PBEsol predicts that Ti2CN (C2/m) (+3% uniaxial strain along [100], other dimensions held) has a density of states within about 0.2 eV of the Fermi level of 0.330 states/eV per atom, an energy relative to the unstrained cell of 13.27 meV/atom and a uniaxial stress, positive in tension of 15.39 GPa.
r2SCAN predicts that AlNi2Cu5 (C2/m) (at 20 GPa) has a density of states within about 0.2 eV of the Fermi level of 0.350 states/eV per atom.
optB88-vdW gives CuIr7 (Fm-3m) a density of states within about 0.2 eV of the Fermi level of 1.352 states/eV per atom.
MVS gives Pd3Co2In2 (C2/m) (-1.5% biaxial strain in the (100) plane) (remark: doubtful: the average over energy may be far from the value at the Fermi level itself, and can even change the other way) a density of states within about 0.2 eV of the Fermi level of 0.756 states/eV per atom.
PBEsol gives D022 NbPd3 (at 8 GPa) a density of states within about 0.2 eV of the Fermi level of 0.449 states/eV per atom and a mean Fermi velocity of 4.703 10⁵ m/s.
r2SCAN predicts that Fe5Pt4Ni (P4/mmm) (-0.75% uniaxial strain along [001]) has a density of states within about 0.2 eV of the Fermi level of 0.667 states/eV per atom, a spin polarisation near the Fermi level of -59.66 %, a largest spin moment on one atom of 3.267 μB and a uniaxial stress, positive in tension of -1.433 GPa.
vdW-DF3-opt2 predicts that Nb8Mo (I4/mmm) has a density of states within about 0.2 eV of the Fermi level of 1.307 states/eV per atom.
HSE06 gives CdHg2Se3 (F222) (remark: doubtful) a density of states within about 0.2 eV of the Fermi level of 0.295 states/eV per atom.
HSE06 gives TiMoTaC3 (P3m1) (-3% uniaxial strain along [0001], other dimensions held) a density of states within about 0.2 eV of the Fermi level of 0.253 states/eV per atom.
PBEsol predicts that V6Ga2C (I4/mmm) (+1.5% biaxial strain in the (100) plane) (remark: doubtful: the cells may differ in a second way, such as a distortion that only some of them made, so their differences needn't come from the stated change) has a density of states within about 0.2 eV of the Fermi level of 0.729 states/eV per atom, an energy relative to the unstrained cell of -0.031 meV/atom and a mean in-plane stress, positive in tension of 1.509 GPa.
r2SCAN predicts that PdAuAg2Sn6 (P2) (+1.6% uniaxial strain along [100]) has a density of states within about 0.2 eV of the Fermi level of 0.391 states/eV per atom, an energy relative to the unstrained cell of 0.695 meV/atom and a uniaxial stress, positive in tension of 0.607 GPa.
OFR2 predicts that gamma′-Ni3Al (Pm-3m) (+2% biaxial strain in the (001) plane, other dimensions held) has a density of states within about 0.2 eV of the Fermi level of 0.732 states/eV per atom, a mean Fermi velocity of 2.660 10⁵ m/s, a spin polarisation near the Fermi level of -58.07 % and a largest spin moment on one atom of 0.299 μB. Experiment gives unstrained Ni3Al (cubic Cu3Au type (L1_2), Pm-3m) an ordered moment of 0.075 μB (for Ni, magnetisation).
HSEsol predicts that monoclinic Pt3Si (+1.5% biaxial strain in the (001) plane, other dimensions held) has a density of states within about 0.2 eV of the Fermi level of 0.146 states/eV per atom.
HISS gives Mn4Ni5 (I4/mmm) (remark: not the ground state) a density of states within about 0.2 eV of the Fermi level of 0.362 states/eV per atom, a spin polarisation near the Fermi level of -41.53 % and a largest spin moment on one atom of 3.966 μB.
r2SCAN+rVV10+SOC predicts that TiAu4 (I4/m) (+2% biaxial strain in the (001) plane) (remark: doubtful: the average over energy may be far from the value at the Fermi level itself, and can even change the other way) has a density of states within about 0.2 eV of the Fermi level of 0.484 states/eV per atom.
r2SCAN predicts that Sr2AgTl (P2_1/m) has a density of states within about 0.2 eV of the Fermi level of 0.737 states/eV per atom, a shear modulus (Hill average) of 6.61 GPa, a Young's modulus (Hill average) of 18.37 GPa, a Poisson's ratio (Hill average) of 0.389, a longitudinal speed of sound in a polycrystal of 2.477 km/s and a transverse speed of sound in a polycrystal of 1.057 km/s.
PBEsol gives LaMnP2 (R-3m) a density of states within about 0.2 eV of the Fermi level of 0.725 states/eV per atom, a mean Fermi velocity of 2.219 10⁵ m/s, a spin polarisation near the Fermi level of -89.75 % and a largest spin moment on one atom of 2.082 μB.
r2SCAN predicts that HfW2Se4Te2 (P3m1) has a density of states within about 0.2 eV of the Fermi level of 0.354 states/eV per atom.
OFR2 gives ZrRuMnAl (F-43m) (+1.6% uniaxial strain along [001]) a density of states within about 0.2 eV of the Fermi level of 0.892 states/eV per atom, a mean Fermi velocity of 1.740 10⁵ m/s, a spin polarisation near the Fermi level of -89.70 % and a largest spin moment on one atom of 2.137 μB.
MS2 gives Ta3Os (Pm-3n) (-0.75% uniaxial strain along [110]) a density of states within about 0.2 eV of the Fermi level of 0.581 states/eV per atom.
v2-sregTM gives Pd5Cu3 (P4/mmm) a density of states within about 0.2 eV of the Fermi level of 1.035 states/eV per atom.
PBEsol predicts that Nb4W2Mo3 (P-3m1) (+1% biaxial strain in the (0001) plane) has a density of states within about 0.2 eV of the Fermi level of 0.566 states/eV per atom, an energy relative to the unstrained cell of 2.911 meV/atom and a mean in-plane stress, positive in tension of 3.181 GPa.
PBEsol gives MnPd3Ag4 (Immm) a density of states within about 0.2 eV of the Fermi level of 0.345 states/eV per atom, a spin polarisation near the Fermi level of -26.94 % and a largest spin moment on one atom of 3.942 μB.
LDA gives Fe7Pb (I4/mmm) a density of states within about 0.2 eV of the Fermi level of 0.802 states/eV per atom, a spin polarisation near the Fermi level of -15.41 % and a largest spin moment on one atom of 2.489 μB.